Calculated properties

ordered GaP$_{0.4}$As$_{0.4}$Sb$_{0.2}$ in R3m ((10$\bar{1}$0)-plane biaxial strain: +1%, cell clamped out of plane) was studied in PBEsol0+SOC, where its computed E$_{g}$ equals 0.88 eV.
Within LDA, ZrInSe in P4/nmm is found to have a volume per atom of 20.4 Å³/atom.
AlB2P3 in P3m1 (at 12 GPa) was studied in PBE0-1/3, where its volume per atom equals 13.1 Å³/atom.
Within r2SCAN, kesterite Ag$_{2}$ZnGeSe$_{4}$ (remark: without LO-TO splitting) is found to have a top zone-centre optical mode of 259 cm⁻¹.
Within r2SCAN, NaAgGa$_{2}$O$_{4}$ in R$\bar{3}$m ((1,1) superlattice) is found to have an onset of the high-absorption region (α ≥ 10/μm) of 3.487 eV, a R(589 nm) of 15.57 %, an index of refraction at 589 nm of 2.303, an optical extinction coefficient at a wavelength of 589 nm of 0.043, an index of refraction at 193 nm of 1.441 and an optical extinction coefficient at a wavelength of 193 nm of 0.574.
Cs$_{2}$Li$_{2}$SnO$_{4}$ in C2/m (cell parameters taken from Rb$_{2}$Li$_{2}$SnO$_{4}$) was studied in r2SCAN (remark: without LO-TO splitting), where its top zone-centre optical mode equals 684 cm⁻¹.
Within HSE06, LaCu$_{2}$Ge$_{2}$ in I4/mmm is found to have a lowest optical phonon frequency at Γ (imaginary shown as negative) of 64.10 cm⁻¹.
In$_{2}$Al$_{5}$As$_{5}$P$_{2}$ in R3m was studied in r2SCAN, where its volume per atom equals 23.7 Å³/atom.
Within r2SCAN, TaAu3 in P4/mmm is found to have a ρλ figure of merit for basal-plane transport of 7.730 10⁻¹⁶ Ω m² and a c-axis resistivity–mean free path product of 13.74 10⁻¹⁶ Ω m².
Fr$_{2}$TlScCl$_{6}$ in Fm$\bar{3}$m was studied in PBEsol, where its hole effective mass (harmonic mean over directions) equals 0.662 m_0, its G$_{VRH}$ equals 7.62 GPa, its modulus of elasticity (Hill average) equals 20.47 GPa, its C$_{11}$ equals 48.31 GPa and its C$_{12}$ equals 8.29 GPa.
CoTeI in Pmmn (under an applied pressure of 2 GPa) was studied in r2SCAN+rVV10, where its a-axis length equals 3.750 Å, its unit-cell parameter b equals 5.036 Å, its c equals 7.808 Å, its mass density equals 7.061 g/cc, its mean distance to the closest neighbouring atom equals 2.535 Å and its minimum first-shell distance around Co equals 2.520 Å.
Y$_{2}$PtAg in Fm$\bar{3}$m was studied in PBEsol, where its lowest optical phonon frequency at Γ (imaginary shown as negative) equals 52.29 cm⁻¹ and its electron MFP at room temperature equals 5.559 nm.
Sn$_{2}$CSi in P$\bar{6}$m2 was studied in PBEsol, where its volume per atom equals 21.2 Å³/atom.
Sc$_{3}$TiAu$_{4}$ in P4/mmm was studied in WC, where its computed E$_{g}$ equals 0.00 eV.
Within PET-OMAD-S (machine-learned potential), TiSi4TaC6 in P3m1 (+2.4% biaxial strain in the (10-10) plane) is found to have a volume per atom of 11.8 Å³/atom.
ordered Ge$_{0.25}$Si$_{0.75}$ in P3m1 (-2.4% biaxial strain parallel to (0001)) was studied in PET-OMAD-S (machine-learned potential), where its volume per atom equals 19.8 Å³/atom.
Within r2SCAN, tetragonal BaTiO3 in P4mm (-0.8% biaxial strain in the (110) plane) is found to have a volume per atom of 12.8 Å³/atom. Experimentally, unstrained BaTiO3 (P4mm) has a volume of 12.86 Å³/atom (diffraction).
Within PET-OMat-S (machine-learned potential), MnAu$_{4}$ in I4/m is found to have a volume per atom of 17.3 Å³/atom.
Within r2SCAN, NbV2CN2 in Amm2 is found to have a total EPC strength λ of 0.440 and an electron MFP at room temperature of 3.183 nm.
Within GW (G0W0 from HSE06), lithium aluminum diselenide in I$\bar{4}$2d is found to have a computed E$_{g}$ of 4.76 eV. As measured, LiAlSe2 (Pna21) has a band gap of 3.6 eV (powder, optical band gap).
Within WC, YScInN$_{3}$ in Imm2 (-1.5% biaxial strain parallel to (001)) is found to have a computed smallest direct gap of 1.329 eV.
Hf$_{4}$N$_{4}$SO in Cmmm was studied in SevenNet-l3i5 (machine-learned potential), where its G$_{VRH}$ equals 31.04 GPa, its modulus of elasticity (Hill average) equals 85.97 GPa, its highest phonon frequency at q = 0 for the cell used in the calculation equals 733.5 cm⁻¹, its isotropic Poisson ratio (VRH) equals 0.385, its speed of sound (longitudinal, polycrystalline) equals 4.785 km s⁻¹ and its S-wave velocity of the polycrystalline material equals 2.071 km s⁻¹.
Within HSE06, ordered Ta$_{0.25}$Nb$_{0.75}$NiGa in P$\bar{4}$3m is found to have a computed E$_{g}$ of 0.22 eV.
Within MACE-MPA-0 (machine-learned potential), Ru2Pt3Ag in P4/mmm is found to have a volume per atom of 15.2 Å³/atom.
Within GFN1-xTB (tight binding), Al$_{3}$PAs$_{2}$ in P6$_{3}$mc is found to have a bulk modulus of 68 GPa.
Within PBEsol, FeO2 in P42nm (+1.6% uniaxial strain along [100], other dimensions held) is found to have a mean distance to the closest neighbouring atom of 1.834 Å, a minimum first-shell distance around O of 1.834 Å and a first-shell O bond distance (max.) of 1.877 Å.
Within MS1, MgZnO2 in Cmmm (+0.75% biaxial strain in the (001) plane) is found to have a computed E$_{g}$ of 2.34 eV. When Mg0.5Zn0.5O (alloy) is measured, the band gap is 4.5 eV (film).
ordered Sn$_{0.375}$Si$_{0.125}$Ge$_{0.5}$ in R3m was studied in r2SCAN, where its volume per atom equals 27.0 Å³/atom.
Within r2SCAN+SOC, MgYCu$_{3}$Ag in R3m is found to have a DOS near E$_{F}$ (about ±0.2 eV) of 0.434 states/eV per atom.
Within r2SCAN, beta-molybdenum digermanide (+4.5% [001]/[100] shear strain) (remark: without LO-TO splitting) is found to have a top zone-centre optical mode of 267 cm⁻¹.
BaIr$_{2}$Ni in R$\bar{3}$m was studied in LDA, where its DOS near E$_{F}$ (about ±0.2 eV) equals 0.796 states/eV per atom and its ⟨v$_{F}$⟩ equals 1.298 10⁵ m/s.
Sn$_{2}$Bi$_{2}$STe$_{4}$ in P$\bar{3}$m1 was studied in rVV10 (remark: doubtful: the gap is so narrow that the bands may be inverted), where its hole effective mass (harmonic mean over directions) equals 0.092 m_0.